Hg3AsSe4I (P63mc) / HSE06@PBE / calculated bandgap: 1.99 eV [lab value: optical gap = 2.13 eV (taken as an indirect gap, at an unstated temperature, from a Tauc plot of absorption, on a single crystal)]
wurtzite ZnS (No. 186), +2.4% uniaxial strain along [11-20] / HSE06@PBE / calculated E_g^dir: 3.371 eV [lab value: unstrained ZnS (2H, P63mc): band gap = 3.91 eV (2 K, gap at Gamma)]
NbTiC2 (No. 123) / DFT-PBE / density of states within about 0.2 eV of the Fermi energy: 0.326 states/eV per atom / average v_F: 6.173 10⁵ m/s
WS3 (No. 113) / DFT-HSE06 / calculated bandgap: 1.33 eV
TaW (Cmmm), -1.2% biaxial strain in the (001) plane / DFT-PBEsol (remark: without LO-TO splitting) / ω_max(Γ): 202 1/cm
SiSSe (No. 1), on the lattice of GeSSe / DFT-PBE / calculated E_g^dir: 2.701 eV
Si3CGe2 (No. 156), +3% biaxial strain in the (0001) plane / GFN1-xTB (tight binding) / density of states within about 0.2 eV of the Fermi energy: 0.044 states/eV per atom / ΔE vs. the undeformed cell: 17.04 meV per atom / mean in-plane stress σ_∥ (positive = tensile): 5.184 GPa
PdPtGeSi (No. 11) / DFT-r2SCAN / mean atomic volume: 15.7 Å3/atom
MnWP2Br2 (No. 187) / rev-vdW-DF2 / net spin moment: 0.81 μ_B/atom
PtNi3SiGe3 (Pm), -3% biaxial strain in the (001) plane / DFT-PBEsol / distance from Si to its farthest first-shell neighbor: 2.430 Å / strain perpendicular to the (001) plane: 3.503 %
Ni6FeMn (No. 123), -1.6% biaxial strain in the (001) plane / MEAM (force field) / mean atomic volume: 11.1 Å3/atom
Y2ScInN4 (I-4m2) / PET-MAD-S 1.6+D3(BJ) (machine-learned potential) / lowest zone-centre optic mode frequency (negative when imaginary): 115.6 1/cm
Al2YScO6 (No. 164) / DFT-PBEsol / elastic constant C13: 151.6 GPa / elastic constant C33: 295.1 GPa / elastic constant C44: 133.4 GPa / Poisson's ratio (Voigt–Reuss–Hill average): 0.292 / isotropic aggregate V_P: 8.650 km s⁻¹ / S-wave velocity of the polycrystalline material: 4.692 km s⁻¹
BaSrTi2O6 (Cm), +1.6% biaxial strain in the (010) plane / DFT-PBEsol / calculated E_g^dir: 2.567 eV [lab value: BaSrTi2O6 (alloy, Pm-3m): smallest direct gap = 3.96 eV (film, optical transmittance)]
SnSSe (P-3m1), +0.5% biaxial strain in the (0001) plane / HSE06@PBE / calculated E_g^dir: 1.824 eV
MoTaS2Se2 (No. 156), -4.5% biaxial strain in the (0001) plane / PBE+D3(BJ) / a-axis length: 3.142 Å / c-axis length: 12.52 Å / mass density: 7.742 g cm⁻³ / mean distance to the closest neighbouring atom: 2.448 Å / smallest first-neighbour distance of selenium: 2.514 Å / distance from Se to its farthest first-shell neighbor: 2.561 Å